1. CaGdAlO4 [I4mm]: r2SCAN meta-GGA bulk modulus 179 GPa
2. tetragonal MgCdSn2P4 [I-4], temperature: 600, bands: hse06, carriers: electrons, doping: 19: strained cells' stresses (r2SCAN+rVV10) longitudinal modulus, as AMSET was given it 106 GPa
3. orthorhombic Sc4Sb3S [Cmmm]: r2SCAN+rVV10 calculated band gap 0.00 eV
4. orthorhombic Rh4SnSb [Cmcm]: G0W0@r2SCAN lifetime of electrons at 2 eV by G0W0 5.8 fs, inelastic mean free path of electrons at 2 eV by G0W0 3.4 nm, inelastic mean free path of electrons at 5 eV by G0W0 1.5 nm, lifetime of holes at 2 eV by G0W0 3.2 fs, inelastic mean free path of holes at 2 eV by G0W0 0.6 nm
5. tetragonal SnV2O6 [P42/mnm]: r2SCAN meta-GGA bulk modulus 242 GPa
6. hexagonal K6CdTe4 [P63mc]: HSE06 hybrid DFT calculated band gap 2.38 eV [observed: band gap 2.51 eV (powder, optical)]
7. monoclinic NbO2(1 0 0) surface [P21/c]: r2SCAN+rVV10 surface energy 1.44 J/m²
8. orthorhombic Ca5Ga2Sb6 [Pbam]: r2SCAN+rVV10, quasi-harmonic to first order mean linear thermal expansion at 300 K by r2SCAN 14.3 10⁻⁶/K, mean linear thermal expansion from 300 to 1000 K by r2SCAN 14.7 10⁻⁶/K, mean Grüneisen parameter at 300 K by r2SCAN 1.33, thermal pressure coefficient at 300 K by r2SCAN 1.84 MPa/K
9. rhombohedral Ti7Ni6(10-14) surface [R-3m]: r2SCAN meta-GGA work function 3.77 eV
10. tetragonal SrAl3Si [I4mm]: r2SCAN meta-GGA bulk modulus 61 GPa
11. tetragonal Zr3GeO8 [I-42m]: r2SCAN, without spin-orbit coupling, averaged at 300 K, over all directions mean hole mass 2.64 mₑ
12. tetragonal SrNi2Ge2 [I4/mmm]: r2SCAN meta-GGA calculated band gap 0.00 eV [observed: band gap 0 eV (ThCr2Si2 type, a metal, no gap)]